| Crystal | Space group | Method | λep | lab value |
|---|---|---|---|---|
| Bi2Ti | Fddd | linear response in r²SCAN | 0.34 | - |
| LaPdSi | P-6m2 | linear response in PBEsol | 0.96 | - |
| MoTi | Cmmm | linear response in PBEsol | 0.75 | - |
| CdNa2Pb | F-43m | linear response in PBEsol | 0.23 | - |
| AsHPd | Imma | linear response in PBEsol | 0.75 | - |
| BeCu | Cmcm | linear response in PBEsol | 0.32 | - |
| W2Si | I4/mcm | linear response in PBEsol | 0.56 | - |
| Ti3Cd2 | I4/mmm | linear response in PBEsol | 0.35 | - |
| CuS2 | R-3m | linear response in PBEsol | 0.45 | CuS2 (Pa-3): electron–phonon coupling constant = 0.47 (by McMillan's formula, from Tc and the Debye temperature) |
| BaIrSi3 | I4mm | linear response in r²SCAN | 0.48 | - |
| Be3CuMo2 | P63/mmc | linear response in PBEsol | 0.20 | - |
| In3Yb | Pm-3m | linear response in PBEsol | 0.21 | - |
| Ac2PdTl4In4 | P4/mmm | linear response in PBEsol | 0.50 | - |
| C2PdTh2 | I4/mmm | linear response in r²SCAN | 0.27 | - |
| As3BNb4 | R3m | linear response in PBEsol | 0.31 | - |
| BBaIr2P | I4mm | linear response in r²SCAN | 0.23 | - |
| Zr3Cd2 | I4/mmm | linear response in PBEsol | 0.47 | - |
| LaPRh | P63/mmc | linear response in PBEsol | 1.56 | LaPRh (I41md): electron–phonon coupling constant = 0.52 |
| Ba2Si6Sr | P-3m1 | linear response in PBEsol | 0.36 | - |
| C4Y | Cmcm | linear response in r²SCAN | 0.38 | - |
| L12 Rh3Th | - | linear response in PBEsol | 0.31 | - |
| AgNaPb5 | P4/mmm | linear response in PBEsol | 0.57 | - |
| LaThPt2Si2 | P-6m2 | linear response in PBEsol | 0.94 | - |
| La2SI | R-3m | linear response in PBEsol | 0.52 | - |
| Ca2H5Rh2 | P4/mmm | linear response in r²SCAN | 0.17 | - |
| PSiTa | P4/nmm | linear response in PBEsol | 0.27 | - |
| TiCu4Ag | F-43m | linear response in PBEsol | 0.65 | - |
| Ta4Cu3 | P6/mmm | linear response in PBEsol | 0.55 | - |
| BLaN | Cmcm | linear response in PBEsol | 0.61 | - |
| AgAu4Sr | F-43m | linear response in PBEsol | 0.35 | - |
| HfTcTi | I4mm | linear response in PBEsol | 0.95 | - |
| CaSn | Cmcm | linear response in PBEsol | 0.40 | - |